Simulation summary

K2VBr3F [Immm]
functional: HSE06 hybrid DFT
remark: not the ground state
lowest zone-center optical phonon frequency (negative if imaginary): 49.41 cm^-1

Heusler SnNi2Nb
functional: optB86b-vdW
V/N: 15 Å³/atom
experiment: volume 14.58 Å³/atom (diffraction)

ZnTe [P6422], -1.2% biaxial strain in the (11-20) plane
functional: BEEF-vdW
remark: without LO-TO splitting
ω_max(Γ): 179 cm^-1
experiment: unstrained ZnTe (zinc blende, F-43m): highest zone-centre phonon 177 cm⁻¹ (single crystal, 300 K, off-resonance Raman)

trigonal Cd2Cu2Ba3As4 [P-3m1, no. 164]
functional: r2SCAN meta-GGA
calculated E_g (direct): 0.572 eV